cubic HfCu3 in Pm-3m | SevenNet-0 (machine-learned potential) (remark: without LO-TO splitting) | highest optical phonon frequency at Γ 166 1/cm
monoclinic SrPbTi2SnO8 in Cm, in the SrCaTi2SnO8 lattice | MACE-MPA-0 (machine-learned potential) (remark: without LO-TO splitting) | highest optical phonon frequency at Γ 645 1/cm
YNiCu in P-6m2 | MACE-MPA-0 (machine-learned potential) (remark: without LO-TO splitting) | highest optical phonon frequency at Γ 223 1/cm
tetragonal diiron boride in I4/mcm, external pressure of 4 GPa | r2SCAN meta-GGA (remark: without LO-TO splitting) | highest optical phonon frequency at Γ 591 1/cm
trigonal In2NP in P3m1 | PET-OMAD-S (machine-learned potential) (remark: without LO-TO splitting) | highest optical phonon frequency at Γ 524 1/cm
monoclinic Ba2SiF8 in C2/m | SevenNet-0 (machine-learned potential) (remark: without LO-TO splitting) | highest optical phonon frequency at Γ 762 1/cm
rhombohedral BaSbO3 in R3 | DFT (PBEsol) (remark: without LO-TO splitting) | highest optical phonon frequency at Γ 628 1/cm; vs experiment: BaSbO3 (breathing-distorted cubic perovskite, Fm-3m): highest zone-centre phonon = 672 cm⁻¹ (powder, Raman scattering)
triclinic Ag2GaBSSe3 in P1, biaxially strained by -1% in the (001) plane | r2SCAN meta-GGA (remark: without LO-TO splitting) | highest optical phonon frequency at Γ 597 1/cm
tetragonal MgHgGe2As4 in I-4, +1.2% uniaxial deformation along [001] | r2SCAN meta-GGA (remark: without LO-TO splitting) | highest optical phonon frequency at Γ 295 1/cm
triclinic Sb3AsNb4O16 in P1 | MACE-MPA-0 (machine-learned potential) (remark: without LO-TO splitting) | highest optical phonon frequency at Γ 868 1/cm
tetragonal xenon difluoride in I4/mmm, external pressure of 4 GPa | r2SCAN+D3(BJ) (remark: without LO-TO splitting) | highest optical phonon frequency at Γ 501 1/cm
AgInTe2O8 in C2/m, +1.5% biaxial strain in the (001) plane | r2SCAN meta-GGA (remark: without LO-TO splitting) | highest optical phonon frequency at Γ 837 1/cm
tetragonal Cs2KMoBrF5 in I4mm, biaxially strained by -3% in the (001) plane | CHGNet 0.3.0+D3(BJ) (machine-learned potential) (remark: without LO-TO splitting) | highest optical phonon frequency at Γ 551 1/cm
tetragonal Sr2CdSe2F2 in P-4m2, in the Ba2CdSe2F2 lattice | r2SCAN meta-GGA (remark: without LO-TO splitting) | highest optical phonon frequency at Γ 267 1/cm
monoclinic AlSeI in C2/m | HSE06+D3 (remark: without LO-TO splitting) | highest optical phonon frequency at Γ 441 1/cm
RbNiAsF6 in P3, on the lattice of RbNiSbF6 | DFT (PBEsol) (remark: without LO-TO splitting) | highest optical phonon frequency at Γ 483 1/cm
tetragonal NbSiBi in P4/nmm | DFT (PBEsol) (remark: without LO-TO splitting) | highest optical phonon frequency at Γ 364 1/cm
CaZn2AlSi in I-4m2 | DFT (PBEsol) (remark: without LO-TO splitting) | highest optical phonon frequency at Γ 274 1/cm
GaBNAs in P-6m2 | PET-OMAD-S+D3(BJ) (machine-learned potential) (remark: without LO-TO splitting) | highest optical phonon frequency at Γ 917 1/cm
Ag2HgCl2Br2 in C2 | HSE06 hybrid DFT (remark: without LO-TO splitting) | highest optical phonon frequency at Γ 221 1/cm
rhombohedral ordered SnS0.5Te0.5 in R-3m | PET-OMAD-S (machine-learned potential) (remark: without LO-TO splitting) | highest optical phonon frequency at Γ 208 1/cm
SiC in Cmmm | r2SCAN+D3(BJ) (remark: doubtful: the k-mesh, or the interpolation on it, may be too coarse; without LO-TO splitting) | highest optical phonon frequency at Γ 1442 1/cm; vs experiment: SiC (3-layer polytype, F-43m): highest zone-centre phonon = 795 cm⁻¹ (Raman)
tetragonal Ta3Nb4 in I4/mmm, biaxially strained by +1.5% in the (110) plane | DFT (PBEsol) (remark: without LO-TO splitting) | highest optical phonon frequency at Γ 202 1/cm
rhombohedral KBiSe2 in R3m | r2SCAN meta-GGA (remark: without LO-TO splitting) | highest optical phonon frequency at Γ 160 1/cm